## Co4Ta2O9 (P-3c1)
PBE+U results
formation energy: -2.26 eV per atom

## MnAu2 (I4/mmm), -3% biaxial strain in the (001) plane
DFT-PBEsol results
lattice constant a: 3.244 Å
density: 15.59 g/cm³
mean distance to the nearest neighbour: 2.706 Å
shortest distance from Mn to its first shell of neighbours: 2.706 Å
strain normal to the (001) plane: 4.470 %
observed: unstrained MnAu2 (body-centred tetragonal, I4/mmm): density 15.33 g/cm³ (powder, Debye-Scherrer X-ray diffraction); unstrained MnAu2 (I4/mmm): a = 3.37 Å

## Fe3Co3Si2 (R3m)
PBE+D2 results
largest spin moment on one atom: 2.767 μB

## CrOCl, atomically thin sheet
DFT-r2SCAN results
mean in-plane Young's modulus of the sheet: 144.7 N/m
largest spin moment on one atom: 2.446 μB

## Sr2CuSbO6 (Fm-3m), -1% uniaxial strain along [001]
DFT-PBEsol results
density: 6.215 g/cm³
mean distance to the nearest neighbour: 2.119 Å
shortest distance from Cu to its first shell of neighbours: 1.921 Å
longest distance from Cu to its first shell of neighbours: 1.974 Å
mean transverse strain: 0.376 %

## MgTi4O8 (R-3m)
rSCAN results
volume: 11.2 Å³ per atom

## Ga4P3As (Amm2)
GFN1-xTB (tight binding) results
lowest optical phonon at the zone centre (negative if imaginary): 60.92 cm⁻¹

## CaCr4S8 (R-3m), no spin
DFT-r2SCAN results
remark: doubtful: it includes the strain energy of another functional's geometry
energy relative to the ferromagnetic start: 1438 meV per Cr atom

## YGa2Al3N6 (Cm)
PET-MAD-S 1.6 (machine-learned potential) results
formation energy: -1.25 eV per atom

## α-WO3 (P4/ncc), +2.4% biaxial strain in the (001) plane
WC results
remark: doubtful
hole mass (harmonic mean over directions): 1.508 m_e

## Mg2Pd3O8 (P63mc), on the lattice of Mg2Ni3O8
DFT-HSE06 results
calculated smallest direct gap: 2.683 eV

## TiMoSi4 (Amm2), +2.4% biaxial strain in the (100) plane
SevenNet-l3i5 (machine-learned potential) results
energy relative to the unstrained cell: 6.584 meV/atom
mean in-plane stress, positive in tension: 3.101 GPa